Simulation summary

DFT-PBE run on Hf2CSi in #166, at 2 GPa finished: unit-cell parameter a = 3.284 Å, cell length c = 19.84 Å, crystal density = 10.68 g/cm³, nearest-neighbor distance averaged over all atoms = 2.405 Å, minimum first-shell distance around Hf = 2.278 Å, longest Hf–neighbour distance in the first coordination sphere = 2.278 Å
GLLB-SC run on indium gallium oxide InGaO3 in #148, -1.2% biaxial strain in the (0001) plane finished: electron band mass = 0.25 m_e
PET-OMat-S (machine-learned potential) run on Ga6AlAs3Sb4 in #160 finished: cell volume per atom = 27.4 Å³ per atom
DFT-PBE run on Si2GeSb4 in #11 finished: density of electronic states g(E) within roughly 0.4 eV on either side of the Fermi level = 0.351 states/eV per atom
DFT (LDA) run on corundum-type Ga2O3 finished: orientationally averaged effective hole mass (harmonic average) = 1.358 m_e
PBE+U run on BaSrNiF6 in Aea2 finished: maximum local spin moment = 1.810 μ_B
DFT-PBE run on yttrium scandium indium nitride YScIn2N4 in #2 finished: energy difference ΔE with respect to the C2/m ordered configuration = 9.110 meV atom⁻¹
PBE+D3(BJ) run on hexagonal GaTe (remark: doubtful: the gap is so narrow that the bands may be crossed or inverted) finished: calculated minimum direct band gap = 0.552 eV; vs experimental value: GaTe (P63/mmc): smallest direct gap 1.45 eV (film, optical transmission)
r²SCAN+rVV10 run on goethite (HFeO2) in #62, spins ferromagnetic finished: maximum local spin moment = 4.184 μ_B; vs experimental value: HFeO2 (goethite, Pnma): ordered moment 3.8 μB (for Fe)
DFT-PBE run on ordered Cs0.25K0.75Cl in #166, -0.8% uniaxial strain along [11-20] finished: calculated minimum direct band gap = 4.917 eV
DFT-HSE06 run on ordered Si0.5Ge2.5N4 in #6 finished: calculated minimum direct band gap = 3.812 eV
Stillinger-Weber (force field) run on ordered Cd0.75Zn0.25S0.5Se0.5 in #6, -1.2% biaxial strain in the (001) plane finished: cell volume per atom = 24.5 Å³ per atom
DFT-PBEsol run on ordered NaLiS0.5Se0.5 in #160 finished: shear modulus (VRH average) = 12.65 GPa, modulus of elasticity (Hill average) = 33.50 GPa, elastic stiffness constant C11 = 46.97 GPa, elastic stiffness constant C12 = 23.06 GPa, elastic stiffness constant C13 = 24.95 GPa
RPBE run on intermetallic CoRh in #123, at 12 GPa finished: cell volume per atom = 12.2 Å³ per atom
DFT-PBEsol run on ordered Cd0.8Hg0.2Te in #82 finished: shear modulus (VRH average) = 14.13 GPa, modulus of elasticity (Hill average) = 38.08 GPa, elastic stiffness constant C11 = 56.94 GPa, elastic stiffness constant C12 = 31.76 GPa, elastic stiffness constant C13 = 35.86 GPa
DFT-PBEsol run on Bi2FeAlO6 in P4/mmm, at 4.5 GPa finished: dilatation ΔV/V = -2.168 %